Simulation summary

(10$\bar{1}$1) rhombohedral Li$_6$TeO$_6$ surface [R$\bar{3}$], 5.0 Å thick film by DFT-PBEsol → electron affinity χ 2.05 eV
monoclinic GaAlO3 [C2/m], (100) surface, 5.8 Å film by DFT (LDA) → electron affinity χ 3.88 eV
CaI2 [Pnnm], (001) surface, 6.8 Å film by HSE06@PBE → electron affinity χ 2.01 eV
(001) orthorhombic SnGe surface [Pmma], 12.5 Å film with H-terminated surfaces by DFT-r2SCAN → electron affinity χ 4.69 eV
(010) orthorhombic GeSc$_2$SeTe$_3$ surface [Imm2], 8.6 Å thick film by rVV10 → electron affinity χ 4.23 eV
monoclinic BiSbSeTe$_2$ [P2/m], two-dimensional (2D) nanosheet, 2 monolayers by r2SCAN+D3(BJ) → electron affinity χ 4.43 eV
GeO$_2$, (001) slab, ~11 Å thick by DFT-r2SCAN → electron affinity χ 5.94 eV
(11$\bar{2}$0) rhombohedral In$_4$NP$_2$As surface [R3m], 10.2 Å thick film by DFT-PBE → electron affinity χ 4.58 eV
(001) cubic SnS$_2$ surface [Fd$\bar{3}$m], 5.3 Å thick film by DFT-PBE → electron affinity χ 4.77 eV; vs lab value: SnS2 (2H polytype, hexagonal layered, P-3m1): electron affinity = 4.16 eV (single crystal, (001) face, 300 K, IPES and XPS secondary electron cut-off)
(11$\bar{2}$0) rhombohedral CdSiP$_2$ surface [R3m], 3.9 Å thick film by DFT-PBEsol → electron affinity χ 4.35 eV
coloradoite (HgTe), (110)-oriented surface, 9.4 Å thick film by HSEsol → electron affinity χ 4.35 eV; vs lab value: HgTe (F-43m): electron affinity = 5.5 eV
(010) orthorhombic InGaN$_2$ surface [Pmc2$_1$], 11.8 Å thick film by DFT-PBE → electron affinity χ 4.62 eV
(110) zinc blende InSb surface [F$\bar{4}$3m], 13.8 Å thick film by DFT-r2SCAN → electron affinity χ 3.88 eV; vs lab value: electron affinity = 4.59 eV (single crystal, (110) face, photoelectric threshold minus gap)
(11$\bar{2}$0) rhombohedral Ga$_3$Al$_2$P$_5$ surface [R3m], 7.8 Å thick film by DFT-PBE → electron affinity χ 4.20 eV
Al4P2AsSb [R3m], (11-20) surface, 6.1 Å film by revPBE → electron affinity χ 4.80 eV
(010) monoclinic Cu$_3$In$_2$AlO$_6$ surface [C2/m], 4.8 Å thick film by DFT (LDA) → electron affinity χ 4.50 eV
monoclinic SnSSe [Cm], two-dimensional (2D) nanosheet, 2 monolayers by LAK (remark: doubtful) → electron affinity χ 4.98 eV
(110) tetragonal Na$_4$H$_3$F surface [P4/mmm], 4.7 Å thick film by DFT-PBEsol → electron affinity χ 0.97 eV
Bi$_6$Sb$_2$Se$_7$S$_5$, two-dimensional (2D) nanosheet by PBEsol+D3(BJ) (remark: doubtful) → electron affinity χ 5.34 eV
(010) monoclinic InAlN$_2$ surface [Cm], 6.6 Å thick film by BLYP+D3 → electron affinity χ 3.76 eV
BaSnS2 [P21/c], (010) surface, 12.0 Å film by DFT-PBEsol → electron affinity χ 2.06 eV
WSSe [C2/m], sheet, 1 layer by PBE+D3(BJ) → electron affinity χ 3.62 eV
(100) monoclinic Pb$_5$Se$_3$Te$_2$ surface [C2/m], 12.7 Å thick film by DFT-PBE → electron affinity χ 3.81 eV
Nb2O5, sheet by DFT-PBEsol → electron affinity χ 6.46 eV